Calculated properties

With vdW-DF2, we obtain for tetragonal Zr2Co (I4/mcm) a net magnetic moment μ of 0.0 μB/atom. With BEEF-vdW, we obtain for cadmium selenochromite spinel a net magnetic moment μ of 0.9 μB/atom. Experimentally, it has a saturation moment per atom of 0.8571 μB (powder, SQUID magnetometry at low temperature). Calculations on cubic Laves phase LaRh2 with r²SCAN+D4 yield a net magnetic moment μ of 0.0 μB/atom. Calculations on ilmenite (iron titanium trioxide) with PBE0 yield a net magnetic moment μ of 0.8 μB/atom. With vdW-DF3-opt2, we obtain for cubic HfRh3 (Pm-3m) a net magnetic moment μ of 0.0 μB/atom. With PBE+D3, we obtain for L12 ScPt3 (Pm-3m) a net magnetic moment μ of 0.0 μB/atom. Calculations on monoclinic tungsten(IV) oxide with vdW-DF-cx yield a net magnetic moment μ of 0.0 μB/atom. Calculations on inverse Heusler Fe2CoSi (F-43m) with AM05 yield a net magnetic moment μ of 1.2 μB/atom. In experiments on Fe2CoSi (F-43m), the saturation moment per atom is 1.22 μB (polycrystal, 5 K, SQUID magnetometry at 5 T). Calculations on B2 LuIr (Pm-3m) with GGA-PBE yield a net magnetic moment μ of 0.0 μB/atom. With HSEsol, we obtain for hexagonal Mn3Ge a net magnetic moment μ of 1.0 μB/atom. Measurements on Mn3Ge (D0_22, I4/mmm) find a saturation moment per atom of 0.23 μB (298 K, composition Mn3.4Ge). With r²SCAN0, we obtain for Cr5Ge3 (I4/mcm) (remark: in its own antiferromagnetic order) a net magnetic moment μ of 0.0 μB/atom. With r²SCAN+U, we obtain for triclinic CuWO4 (P-1) (remark: in its own antiferromagnetic order) a net magnetic moment μ of 0.0 μB/atom. Calculations on CuAl2-type iron digermanide with optB88-vdW (remark: in its own antiferromagnetic order) yield a net magnetic moment μ of 0.0 μB/atom. Calculations on UN (Fm-3m) with GGA-PBEsol yield a net magnetic moment μ of 0.6 μB/atom. Calculations on trigonal rubidium iron molybdate (P-3m1) with BEEF-vdW (remark: in its own antiferromagnetic order) yield a net magnetic moment μ of 0.0 μB/atom. Calculations on hcp Ho (P63/mmc) with vdW-DF3-opt2 (remark: 4f moments left out) yield a net magnetic moment μ of 0.0 μB/atom. As measured, it has a saturation moment per atom of 10.3 μB (observed saturation moment). With vdW-DF-cx, we obtain for monoclinic NaV2O4 (C2/c) a net magnetic moment μ of 0.0 μB/atom. With r²SCAN, we obtain for Rh2FeSn (I4/mmm) a net magnetic moment μ of 1.0 μB/atom. Experimentally, Rh2FeSn (I4/mmm) has a saturation moment per atom of 0.76 μB (tetragonally distorted Heusler, from low-field study). Calculations on L21 Ni2HfGa with rev-vdW-DF2 yield a net magnetic moment μ of 0.0 μB/atom. Calculations on Sc5Pb3 (P63/mcm) with r²SCAN+rVV10 yield a net magnetic moment μ of 0.0 μB/atom. Calculations on cubic Pd2TiIn (Fm-3m) with r²SCAN+D4 yield a net magnetic moment μ of 0.0 μB/atom. With LDA, we obtain for YbPO4 (I41/amd) a net magnetic moment μ of 0.2 μB/atom. Calculations on A15 Ti3Au with revTPSS yield a net magnetic moment μ of 0.0 μB/atom. Calculations on half-Heusler titanium cobalt antimonide with rVV10 yield a net magnetic moment μ of 0.0 μB/atom. Calculations on A15 Cr3Ga with PBE0 (remark: in its own antiferromagnetic order) yield a net magnetic moment μ of 0.0 μB/atom. With r²SCANh, we obtain for orthorhombic VIr (remark: in its own antiferromagnetic order) a net magnetic moment μ of 0.0 μB/atom. With PBE+D3, we obtain for B1 manganous oxide (remark: D3 may have made this false; in its own antiferromagnetic order) a net magnetic moment μ of 0.0 μB/atom. Calculations on ZrIr (Pm-3m) with optB88-vdW yield a net magnetic moment μ of 0.0 μB/atom. Calculations on blue bronze K3Mo10O30 with PBE+D3 yield a net magnetic moment μ of 0.0 μB/atom. Calculations on rhombohedral trinickel tellurate (R3) with GGA-PBEsol yield a net magnetic moment μ of 0.2 μB/atom. Calculations on monoclinic KYbSiS4 (P2_1) with r²SCANh (remark: in its own antiferromagnetic order) yield a net magnetic moment μ of 0.0 μB/atom. Calculations on orthorhombic caesium tetrachlorocuprate (Pnma) with B3LYP yield a net magnetic moment μ of 0.1 μB/atom. Measurements on Cs2CuCl4 (I4/mmm) find a saturation moment per atom of 0.1457 μB (along c, 2 K, magnetometry).